Simulation summary

Ag2PdS2 (space group Cmc21), on the lattice of Na2PdS2 by HSEsol -> calculated electronic band gap 0.84 eV
Cs2PtH6 (space group Fm-3m) by HSEsol -> calculated electronic band gap 4.81 eV
TiNbCN (space group R-3m) by r²SCAN -> calculated electronic band gap 0.00 eV
Ca4SSe3 (space group Cmmm), -1.2% biaxial strain in the (001) plane by DD-RSH-CAM -> calculated electronic band gap 3.59 eV
HgAlSBr (space group P3m1), on the lattice of HgAlSCl by r²SCAN -> calculated electronic band gap 1.84 eV
Cd2SnSSe2 (space group P3m1), on the lattice of Cd2ZnSSe2 by LAK -> calculated electronic band gap 0.87 eV
MgHgZnS3 (space group P3m1) by r²SCAN -> calculated electronic band gap 1.28 eV
HgBeS2 (space group Cm) by DD-RSH-CAM -> calculated electronic band gap 2.48 eV
PdNb2S4Se2 (space group C2/m), uniaxially strained by +1% along [010], zero transverse strain by vdW-DF-cx -> calculated electronic band gap 0.00 eV
Ga2Al3As3Sb2 (space group Imm2), +1.5% isotropic strain within the (001) plane by HSE06 -> calculated electronic band gap 1.38 eV
MgZr3Pt2AgAl2 (space group Amm2) by HSE06 -> calculated electronic band gap 0.00 eV
NiS (space group R-3m) by rVV10 -> calculated electronic band gap 0.00 eV; vs experiment: NiS (hexagonal NiAs-type, low-temperature phase, P63/mmc): band gap = 0.15 eV (single crystal, optical reflectivity)